Computed values

[PBE] WZ indium phosphide, (10-10) face, 10.9 Å film: ionization energy = 5.2 eV; vs expt.: InP (phase not stated): ionisation energy = 5.69 eV (photothreshold)
[PBE+D3(BJ)] ordered SnS0.25Se1.75 (Pm, #6), point defect P_{Se} (site 4 of 7), 1 in 14: energy of substitution = 1.6 eV
[SevenNet-0 (machine-learned potential)] BiPO4 (Cmcm), (001) surface, 7.2 Å film: surface energy per unit area = 0.3 J/m^2
[revPBE] CoCuPt2 (Pmmm, #47), (1 1 0) face, 4.3 Å film: electronic density of states near the Fermi level (within about 0.2 eV) = 1.062 states/eV per atom, highest spin magnetic moment among all atomic sites = 2.094 μB
[PBEsol] ordered Ga0.5Al1.5O3 (R3, #146), point defect v_{O}^× (site 1 of 2), 40-atom cell, from the pure elements: formation enthalpy = 5.6 eV
[HSE06@PBE] S4SeTeZn6 (P3m1, #156): calculated largest energy gap near the Fermi level = 1.097 eV, calculated E_gap (HOMO-LUMO) = 1.097 eV
[PBE] magnesium tin nitride (MgSnN2) (P3m1, #156), (11-20) face, 5.2 Å film: electron affinity = 4.8 eV
[LDA] AlSiY (Cmcm, #63), point defect v_{Si}^×, 36-atom cell, from the pure elements (remark: doubtful: it includes the strain energy of another functional's geometry): formation enthalpy = 1.7 eV
[PBEsol] MgPb4SnS6 (P2/m), (110) surface, 3.6 Å film: calculated band gap = 0.2 eV
[MACE-MPA-0 (machine-learned potential)] AlGaInO6Sc (R3, #146): bulk modulus B0 = 167 GPa
[PBEsol] ordered InAs0.8Sb0.2 (Cm, #8), point defect Pb_{In} (site 1 of 5), 20% Pb: lattice parameter a = 14.79 Å, unit cell dimension b = 4.416 Å, lattice parameter c = 10.87 Å, ⟨d⟩ from the doped site to its 4 NNs = 2.801 Å, lattice volume change on a per-atom basis = 4.652 %
[PBE+D3(BJ)] zirconium diselenide (ZrSe2) (P6_3/mmc, #194), nanosheet, 3 layers: ionization energy = 5.8 eV; vs expt.: ZrSe2 (P-3m1): ionisation energy = 6.12 eV (single crystal, (001) face, photoemission)
[GLLB-SC] Ge4S2TeSe (Cm) (remark: doubtful): electron effective mass m* = 0.25 m0
[LDA (VWN)] NiW (P4/mmm, #123), (1 1 0) face, 11.3 Å film (remark: doubtful): electronic density of states near the Fermi level (within about 0.2 eV) = 0.922 states/eV per atom
[r2SCAN+D3(BJ)] ordered InTe0.5Se0.5 (R3m, #160): hole effective mass mh* harmonically averaged over directions = 0.193 m0
[PBE] orthorhombic nickel germanide, (1 0 0) face, 10.6 Å film: electronic density of states near the Fermi level (within about 0.2 eV) = 0.447 states/eV per atom
[LDA] Hf8C5 (R-3m), Zr substituting for Hf (3-fold site), 1 in 16 (remark: doubtful: it includes the strain energy of another functional's geometry): energy of substitution = 0.1 eV
[PBE] ordered Mg0.8Cd0.2O (Immm, #71), (0 1 0) face, 8.8 Å film: electron affinity = 2.9 eV
[r2SCAN] ordered Sc0.5In0.5N (C2/m, #12): lattice parameter a = 10.74 Å, unit cell dimension b = 3.245 Å, lattice parameter c = 5.593 Å, density = 6.486 g/cm3, average nearest-neighbour interatomic distance = 2.264 Å, β (conventional cell) = 99.35 °
[PET-OMat-S (machine-learned potential)] CsInTe3 (P2_1/c, #14), (0 1 0) face, 13.3 Å film: surface energy per unit area = 0.1 J/m^2
[RPBE] ordered Ge0.5Si0.5O2 (P2_1, #4), (0 0 1) face, 14.0 Å film: electron affinity = 5.1 eV
[PBE] La2CuSi (P4/mmm), (110) surface, 10.3 Å film: workfunction = 3.0 eV
[PBEsol] BaCa2As2 (Cmc21), (100) surface, 6.9 Å film: ionization energy = 3.5 eV
[r2SCAN+D4] B3P2N (Cmc21): E_f = -0.5 eV atom⁻¹
[PBEsol] wurtzite gallium antimonide (P6_3mc, #186), (11-20) face, 6.5 Å film: ionization energy = 4.9 eV; vs expt.: GaSb (F-43m): ionisation energy = 4.76 eV
[LDA] ZrN, (10-10) film, about 11 Å thick, with As for the outermost N: workfunction = 5.1 eV
[vdW-DF] SnPtSe4 (C2/m), sheet, 2 layers: ionization energy = 5.8 eV
[r2SCAN+rVV10] C2HfN3Zr4 (Cm, #8): electronic density of states near the Fermi level (within about 0.4 eV) = 0.242 states/eV per atom
[PBEsol] HfZrMo4 (F-43m), neutral Mo vacancy, 24-atom cell, from the pure elements: formation enthalpy = 3.4 eV
[PET-OMat-S+D3(BJ) (machine-learned potential)] ordered InAs0.4Sb0.6 (Cm, #8), point defect v_{As}^× (site 1 of 2), 30-atom cell, from the pure elements: formation enthalpy = 1.9 eV
[PBEsol] iron monoboride (FeB) (Cmcm, #63), point defect Cr_{Fe}, 12.5% Cr: lattice parameter a = 2.843 Å, unit cell dimension b = 7.486 Å, lattice parameter c = 2.947 Å, ⟨d⟩ from the doped site to its 7 NNs = 2.139 Å, lattice volume change on a per-atom basis = 1.140 %
[PBEsol] Ni4Pt (C2/m, #12): electronic density of states near the Fermi level (within about 0.4 eV) = 1.551 states/eV per atom, spin polarization near the Fermi level = -65.27 %, highest spin magnetic moment among all atomic sites = 0.718 μB